According to r2SCAN0, double perovskite Ba2CoWO6 has a net magnetic moment μ of 0.30 μB/atom. Experiment gives Ba2CoWO6 (Fm-3m) a saturation moment per atom of 0.21 μB (in a saturating field, 1.6 K, pulsed-field magnetization).